DFT results

[r2SCAN+D3(BJ)] alpha-quartz SiO2 (P3221, trigonal), +2% (0001) biaxial strain, out-of-plane dimension fixed: computed band gap = 6.33 eV; vs lab value: unstrained SiO2 (quartz, P3121): band gap 9.0 eV (approximate)
[hybrid DFT (HSE06)] Cd4GeSiO8 (I-4, tetragonal): computed band gap = 2.92 eV
[DFT (PBE)] Zr3GeO8 (I-42m): computed band gap = 4.12 eV
[hybrid DFT (HSE06)] Cs4TiSe4 (P-43m, cubic): computed band gap = 3.15 eV
[GW (G₀W₀@PBE)] cubic perovskite RbZnF3: computed band gap = 7.41 eV
[HSE06@PBE] MgInGaO4 (Imma, orthorhombic): computed band gap = 3.78 eV
[PBE+D3(BJ)] Ta3Nb3Br16 (Cm, monoclinic), +0.5% (001) biaxial strain (remark: doubtful: the gap is so narrow that the bands may be crossed or inverted): computed band gap = 0.06 eV
[MS2] MoWN2 (P-6, hexagonal): computed band gap = 0.00 eV
[DFT (PBEsol)] YTaReZn (F-43m, cubic): computed band gap = 0.00 eV
[HSE06@PBE] HfZrO4 (Pmmn, orthorhombic): computed band gap = 6.23 eV
[DFT (PBE)] Ga4Al2P5As (Cm, monoclinic), +2% (001) biaxial strain, out-of-plane dimension fixed: computed band gap = 1.22 eV
[DFT (PBEsol)] CdI2-type MgBr2, +0.5% (0001) biaxial strain: computed band gap = 4.17 eV; vs lab value: unstrained MgBr2 (P-3m1): band gap 8.2 eV
[DFT (PBEsol)] NaLiCu2S2 (Immm, orthorhombic): computed band gap = 1.50 eV
[r2SCAN+SOC] Th3Ge2 (P4/mbm, tetragonal), -0.75% (001) biaxial strain: computed band gap = 0.00 eV
[GW (G₀W₀@PBE)] PbTe (P63/mmc), -1.5% biaxial strain in the (0001) plane (remark: doubtful: the step to a band edge, which was taken from another method's bands, may not hold here): computed band gap = 0.33 eV; vs lab value: unstrained PbTe (rock-salt, Fm-3m): band gap 0.3 eV
[HSE06@PBE] α-Si3N4: computed band gap = 6.13 eV; vs lab value: optical gap 5.6 eV (powder, diffuse reflectance edge)